N4 Ta1 Y3 (Cmmm); PBEsol; shear modulus 153 GPa; Young's modulus 370 GPa
As1 Nb3 Se3 (P63/m); r2SCAN; formation energy -0.96 eV per atom
K1 Nb3 O8 (Cmcm); HSE06; volume 15.2 Å³ per atom [measured: volume = 14.91 Å³/atom (diffraction)]
Bi1 Ho1 Te3 (R3m); HSE06 (remark: 4f levels left out); computed band gap 1.43 eV
Ba2In2O5 (Ima2); r2SCAN; electronic permittivity by r2SCAN 4.16
Co1 Si31 Ti16 (C2); r2SCAN; volume 14.0 Å³ per atom
Ag2 Se1 Sn1 Te2 (Cmc21); r2SCAN+rVV10; shear modulus 12 GPa; Young's modulus 32 GPa
Ho2 S2 Te1 (Immm); r2SCAN (remark: 4f moments left out); net magnetic moment 0.00 μB per atom